Calculated properties

HSEsol run on Ca2Co3Cd (space group R-3m, no. 166) finished: magnetization M = 0.8 μB/atom
LDA run on Sc3Ru2Ga (space group P4/mmm, no. 123), (001) plane strained biaxially by +2%, remaining dimensions unchanged finished: theoretical electronic band gap = 0.0 eV
r²SCAN run on MoWN4 (space group P-6m2), +1% biaxial strain in the (11-20) plane (remark: doubtful) finished: electron effective mass = 0.55 m₀
HSE06 run on ordered In0.6Al0.4P (space group C2/m, no. 12) finished: theoretical electronic band gap = 0.0 eV [experiment: In0.6Al0.4P (alloy, P63mc): band gap 2.23 eV (nanostructure, 300 K, photoluminescence)]
HSE06 run on V2CrCu (space group P4/mmm) finished: lowest Γ-point phonon frequency excluding acoustic modes (imaginary reported as negative) = 143.2 1/cm
r²SCAN run on InAl3AsSb3 (space group Amm2, no. 38) finished: volume per atom = 29 Å³ per atom
LDA run on Pb2CdS3 (space group I4/mmm), +1.5% biaxial strain in the (110) plane, other dimensions held finished: strain energy Es = 5.200 meV atom⁻¹, mean in-plane stress (negative in compression) = 2.284 GPa
SCAN+rVV10 run on VCrB2 (space group Amm2) finished: density of electronic states g(E) within roughly 0.2 eV on either side of the Fermi level = 0.515 states/eV per atom, mean Fermi velocity ⟨vF⟩ = 3.667 10⁵ m/s